First-principles data

At the MACE-MPA-0 (machine-learned potential) level, Pb3Cd2S3Te2 (R3m) shows a B_0 of 48 GPa.

At the LDA level, In2ScAsS3 (Cm) shows a mean atomic volume of 27 A^3/atom.

At the PBEsol level, SrCaLi2Sn2 (P-3m1) shows a N(E) within ~0.2 eV of E_F of 0.548 states/eV per atom, a polycrystalline shear modulus in the Voigt-Reuss-Hill approximation of 23.46 GPa, a Hill Young's modulus E_H of 56.74 GPa, a Poisson's ratio from the Hill-averaged bulk and shear moduli of 0.209, a polycrystalline longitudinal elastic wave velocity v_l of 3.984 km s⁻¹ and a transverse acoustic velocity v_T in polycrystalline form of 2.416 km s⁻¹.

At the HSE06 level, SnPbCl2I2 (P-1) shows a calculated E_gap of 3.0 eV.

At the r2SCAN level, rock-salt gallium(III) nitride shows a polycrystalline longitudinal elastic wave velocity v_l of 7.836 km s⁻¹, a transverse acoustic velocity v_T in polycrystalline form of 4.653 km s⁻¹ and an elastic-constant Debye temperature T_D of 726.3 K. As measured, GaN (P63mc) has a transverse speed of sound of 4.44 km/s (from the single-crystal elastic constants). As measured, GaN (wurtzite, P63mc) has a longitudinal speed of sound of 8 km/s and a Debye temperature of 600 K.

According to PBEsol, cuprous aluminum chloride (CuAlCl4) (I-4) has a calculated E_gap of 2.8 eV. Measurements on CuAlCl4 (P-42c) find an optical gap of 4.3 eV (powder, diffuse reflectance edge).

At the HSE06 level, Pt4Hg (R-3m) shows a mean atomic volume of 16 A^3/atom.

At the PET-OMat-S (machine-learned potential) level, Al3C (R-3m) shows a formation energy of 0.0 eV/atom.

At the AM05 level, Cr2InB2 (Cmmm) (+1.5% uniaxial strain along [010]) shows a N(E) within ~0.2 eV of E_F of 0.719 states/eV per atom.

According to HSEsol, V2MoAu (P4/mmm) (on the lattice of Ti2MoAu) has a N(E) within ~0.2 eV of E_F of 0.856 states/eV per atom and an average electron speed at the Fermi level of 3.228 10⁵ m/s.

According to r2SCAN, orthorhombic LaScO3 (Pnma) (+1.6% biaxial strain in the (001) plane) has a first-shell Sc bond distance (max.) of 2.137 angstrom and a (001) out-of-plane strain of -1.303 %.

According to LDA, TiAg2 (P6/mmm) (remark: without LO-TO splitting) has a highest-frequency Γ mode without LO–TO splitting of 207 cm-1.

According to MACE-MPA-0 (machine-learned potential), MgGa2Se2Te2 (C2) (+2% biaxial strain in the (100) plane) has a mean atomic volume of 30 A^3/atom.

At the LDA level, orthorhombic vanadia (Pmmn) (remark: doubtful: it relaxed to a cell whose proportions differ from the given one's by over 8%) shows a mean atomic volume of 12 A^3/atom. When it is measured, the volume is 12.91 Å³/atom (diffraction).

According to PET-OMAD-S (machine-learned potential), In3GaAlAs5 (Imm2) has an elastic-constant Debye temperature T_D of 262.0 K.

According to PET-OMAD-S (machine-learned potential), Ba2La2AgAuSe2Te4 (Amm2) has a polycrystalline shear modulus in the Voigt-Reuss-Hill approximation of 21.01 GPa, a Hill Young's modulus E_H of 53.42 GPa, a Poisson's ratio from the Hill-averaged bulk and shear moduli of 0.271, a polycrystalline longitudinal elastic wave velocity v_l of 3.119 km s⁻¹, a transverse acoustic velocity v_T in polycrystalline form of 1.748 km s⁻¹ and an elastic-constant Debye temperature T_D of 185.0 K.

According to r2SCAN+rVV10, lutetium orthotantalate (LuTaO4) (Cmc21) has an electron effective mass of 1.71 m_e.

According to PET-MAD-S 1.6+D3(BJ) (machine-learned potential), MgCdZn2O4 (I-42m) (remark: without LO-TO splitting) has a highest-frequency Γ mode without LO–TO splitting of 562 cm-1.

According to N12, Ir2CoNi (C2/m) has a N(E) within ~0.2 eV of E_F of 1.488 states/eV per atom, an average electron speed at the Fermi level of 3.036 10⁵ m/s, a DOS spin polarization near E_F of -11.99 % and a highest spin magnetic moment among all atomic sites of 1.315 Bohr magnetons.

At the r2SCAN level, CsN2 (I4/mmm) (on the lattice of CsO2) shows a basal-plane ρλ of 21.99 10⁻¹⁶ Ω m² and a c-axis resistivity scaling figure of merit (ρ_0λ) of 12.29 10⁻¹⁶ Ω m².

According to LDA, VAu (Pmma) has a calculated E_gap of 0.0 eV.

At the HSE06 level, MgCdSi2P4 (I-4) (+2.4% biaxial strain in the (001) plane) shows a min. optical phonon freq. at Γ (imag. as negative) of 93.59 cm-1.

At the r2SCANh level, CdGa2Se2Te2 (C2) shows a calculated E_gap of 2.1 eV.

At the r2SCAN level, PtPd2Al (Fmmm) shows a N(E) within ~0.4 eV of E_F of 0.543 states/eV per atom.